SiO2 (P21/c), biaxially strained by +0.75% in the (100) plane by DFT (r2SCAN) → static permittivity 3.8 [experiment: unstrained SiO2 (amorphous, quartz glass): static permittivity = 3.8]
KLaBaF6 (P-6), on the lattice of KLaPbF6 by DFT (PBEsol) → mean distance to the nearest neighbour 2.460 Å, mean distance from the Ba site to its 9 nearest neighbours 2.647 Å
Mg4CuAg (P4/mmm) by DFT (r2SCAN) → density 4.041 g/cm³, mean distance to the nearest neighbour 2.777 Å, lattice constant a 3.257 Å, lattice constant c 10.41 Å, mean distance from the Cu site to its 8 nearest neighbours 2.731 Å
BaWSe4 (I41/amd), +2% biaxial strain in the (001) plane by DFT (r2SCAN) → lattice constant a 10.53 Å, lattice constant c 8.176 Å, density 4.670 g/cm³, mean distance to the nearest neighbour 2.482 Å, shortest distance from Ba to its first shell of neighbours 3.312 Å, longest distance from Ba to its first shell of neighbours 3.457 Å
PbCl2 (P21/m) by SevenNet-l3i5 (machine-learned potential) → volume 30.8 Å³ per atom [experiment: PbCl2 (Pnma): volume = 25.91 Å³/atom (diffraction)]
ordered AlP0.75Sb0.25 (Pmm2) by DFT (LDA) → highest zone-centre vibration of the computed cell 434.6 cm⁻¹
Li2ThSnSe4 (P2/m) by DFT (r2SCAN) → lowest optical phonon at the zone centre (negative if imaginary) 21.04 cm⁻¹
Zn6TeS4Se (Cm) by DFT (PBEsol) → bulk modulus 70 GPa